Calculated properties

r²SCAN+U gives orthorhombic VMnCuO4 (Cmcm) a volume of 12 Å³ per atom. When it is measured, the volume is 11.67 Å³/atom (293 K, diffraction).